Within DFT (PBEsol), HfZrMo₂N₄ (#160) is found to have an atomic volume of 10.7 Å³/atom.

zirconium pentatelluride (#63) was studied in SCAN+rVV10, where its atomic volume equals 33.6 Å³/atom.

Within DFT (PBEsol), Ba₂LaIrO₆ (#12) is found to have an atomic volume of 15.4 Å³/atom.

Within r2SCAN+D3(BJ), C₁₀H₄Br₂N₄S₄ (#14) (at 4 GPa) is found to have an atomic volume of 12.6 Å³/atom. In the lab, C10H4Br2N4S4 (P21/c) at ambient pressure shows a volume of 15.41 Å³/atom (296 K, diffraction).

Within r2SCAN meta-GGA, Pb₂CdSnTe₄ (#160) (-0.5% uniaxial strain along [0001]) is found to have an atomic volume of 32.4 Å³/atom.

Within r2SCAN meta-GGA, CrFe₂Rh (#139) (remark: doubtful) is found to have an atomic volume of 13.0 Å³/atom.

Within WC, vacancy-ordered double perovskite Cs2SnCl6 (Fm-3m) is found to have an atomic volume of 29.1 Å³/atom. In experiments on it, the volume is 30.78 Å³/atom (diffraction).

Within DFT (PBEsol), KBaMo6Se6 (P-6) is found to have an atomic volume of 21.8 Å³/atom.

Within DFT (PBEsol), zircon scandium vanadate (+3% biaxial strain in the (110) plane) is found to have an atomic volume of 11.9 Å³/atom. When unstrained ScVO4 (I41/amd) is measured, the volume is 11.79 Å³/atom (296 K, diffraction).

NbTa₅Mo₆ (#71) was studied in DFT (PBEsol), where its atomic volume equals 16.3 Å³/atom.

Mg₇Sn (#187) was studied in OFR2, where its atomic volume equals 21.9 Å³/atom.

Within SevenNet-l3i5 (machine-learned potential), Cu₂GeO₃ (#9) (remark: doubtful: it relaxed to a cell whose proportions differ from the given one's by over 8%) is found to have an atomic volume of 13.2 Å³/atom.

Within r2SCAN meta-GGA, barium tetragermanate (#150) (-1.6% biaxial strain in the (11-20) plane) is found to have an atomic volume of 13.1 Å³/atom. Experiment gives unstrained BaGe4O9 (P3) a volume of 13.17 Å³/atom (diffraction).

Within r2SCAN meta-GGA, MnFePd₂Ni₄ (#25) is found to have an atomic volume of 12.3 Å³/atom.

ZrTiGe₂O₈ (#82) (+2.4% biaxial strain in the (001) plane) was studied in HSE06 hybrid DFT, where its atomic volume equals 10.1 Å³/atom.

BaMgAu₂Zn (#22) (F222 order) was studied in r2SCAN meta-GGA, where its atomic volume equals 23.9 Å³/atom.